First-principles data

With DFT-r2SCAN, we obtain for a neutral Mg vacancy in MgZr2F10 (C2/c) (Mg-rich) an E_form of 13.83 eV.
With r²SCAN with HSE06 band edges, we obtain for a substitutional Ho impurity at the Ga site in chalcopyrite Ga2AsP (at the allowed chemical potentials that minimize its formation energy) a formation energy ΔEf with the Fermi level at the center of the bandgap of 2.27 eV.
Calculations on the (10-1) facet of Fe7Al12 (P-1, #2) (Al termination above Al, FeAl2, Al, Fe5Al2, Al, FeAl2, Al, Al, Al and FeAl3) with DFT-r2SCAN yield a direction-averaged surface stress (tensile positive) of 0.3 N/m.
Calculations on a pair made of a substitutional S impurity at the C site and a substitutional S impurity at the C site in 4H-silicon carbide with DFT-r2SCAN (remark: S_C–S_C(+4) may not be converged) yield a minimum energy found with respect to the nearest pair for charge +4 and defect–defect distance 4.35 Å of -0.56 eV and a minimum energy found with respect to the nearest pair for charge +4 and defect–defect distance 4.36 Å of -0.60 eV.
With DFT-r2SCAN, we obtain for the (100) surface of VIrGe (F-43m) (ending in half a plane of Ir over VGe) a direction-averaged surface stress (tensile positive) of 2.8 N/m.
With DFT-r2SCAN, we obtain for a random alloy of Co0.75Ga0.25Pt3 (Pm-3m) an alloy formation energy relative to the end members of 10.9 meV per atom, an interaction parameter Ω of 0.232 eV per shared site, a net spin moment ms of 0.58 Bohr magnetons per atom, a theoretical density of 18.38 g/cm^3 and a departure of the cell volume from Vegard's law (positive if larger) of 0.0 %.
Calculations on Cl on S's site in orthorhombic GeS (Pnma) with DFT-HSE06 yield an ε(-/+) − Ev of 1.41 eV and an Ec − ε(-/+) of 0.28 eV.
With DFT-r2SCAN, we obtain for the (010) facet of NaLiCO3 (lithium sodium carbonate) (P1, #1) (Li termination above Li and O, from the bulk band edges) an electron affinity (EA) of -0.03 eV.
With r²SCAN+rVV10, we obtain for the (110) facet of BeSiSb2 (I-42d, #122) (Sb termination above BeSi, from the bulk band edges) an ionization potential of 4.82 eV.
In the lab, Sr2FeWO6 (P21/c) shows a volume of 12.57 Å³/atom (diffraction). With r²SCAN+U, we obtain for double perovskite strontium iron tungstate a volume per atom of 12.7 Å³ per atom.
With r²SCAN+rVV10, we obtain for the (001) surface of C12H36AgBiI12N4 (P-1) (ending in I over I and H) an E_surf of 0.17 J/m^2.
Calculations on the (101) facet of Sr3Fe2O7 (I4/mmm, #139) (O termination above FeO, O and Sr and, on the other side, FeO termination above O and Sr) with DFT-r2SCAN yield a surface energy averaged over both terminations of 1.16 J/m^2 and a half the trace of the mean surface stress tensor (tensile positive) of 1.1 N/m.
With r²SCAN+rVV10, we obtain for the (100) facet of Sm(IO3)3·2H2O (P-1, #2) (half a plane of O termination above half a plane of O and O) (remark: 4f levels left out) an energy of occupied surface states above the valence band maximum of 0.38 eV and a direction-averaged surface stress (tensile positive) of 0.3 N/m.
Calculations on the (10-11) facet of Y2Mg17 (R-3m, #166) (Mg termination above 2 Mg, Y, 2 Mg, Mg and Mg) with DFT-r2SCAN yield an E_vac − EF of 3.66 eV.
With DFT-HSE06, we obtain for CaMgAsI (R-3m) a calculated Eg (1L) of 2.54 eV.
With r²SCAN+rVV10, we obtain for the (100) facet of Pb9O4Br10 (P4/n, #85) (Pb termination above 2 Br, from the bulk band edges) an ionization potential of 6.10 eV.
Calculations on the Ge vacancy in La3CuGeSe7 (P6_3, #173) with r²SCAN+rVV10 with HSE06 band edges yield a no. of unpaired electrons for defect charge +2 of 0.00, a no. of unpaired electrons for defect charge +1 of 1, a no. of unpaired electrons for defect charge 0 of 0.00, a no. of unpaired electrons for defect charge -2 of 0.00 and a no. of unpaired electrons for defect charge -4 of 0.00.
Calculations on the (001) facet of CH3CoNa3O7P2 (P2_1/m, #11) (2 Na termination above O) with r²SCAN+rVV10 yield an outward displacement of the outermost Na atoms relative to the slab centre of -0.63 angstrom.
With r²SCAN+rVV10 with HSE06 band edges, we obtain for a substitutional Zr impurity at the La site in La3CuSiSe7 (P6_3, #173) a no. of unpaired electrons for defect charge +1 of 0.00 and a no. of unpaired electrons for defect charge 0 of 1.
Calculations on Zn vacancy in ZnIn2Se2S2 (P1) with r²SCAN+rVV10 with HSE06 band edges (remark: further charges may be stable) yield a FWHM at 300 K of the luminescence from electron capture by a centre of charge -1 of 0.33 eV.
Calculations on the (100) surface of PbSnS3 (Pnma) (ending in Pb over S, from the bulk band edges) with r²SCAN+rVV10 yield an ionization potential of 5.71 eV.
Calculations on a dilute In impurity in SrCuSn2 (Cmcm, #63) with DFT-r2SCAN (remark: it replaces Sn; with a chemical potential of -0.27 eV for the replaced atom) yield an enthalpy of dissolution of the solute from its elemental form of -0.24 eV.
Calculations on the (100) facet of CaZrGeO5 (P-1, #2) (GeO termination above O, from the bulk band edges) with DFT-HSE06 yield an electron affinity (EA) of 4.11 eV.
Measurements on BaSe (cubic, Fm-3m) find an electron affinity of 0.95 eV (298 K). Calculations on the (210) facet of rock-salt barium selenide (Fm-3m, #225) (BaSe termination above BaSe, from the bulk band edges) with r²SCAN+rVV10 yield an electron affinity (EA) of 2.33 eV.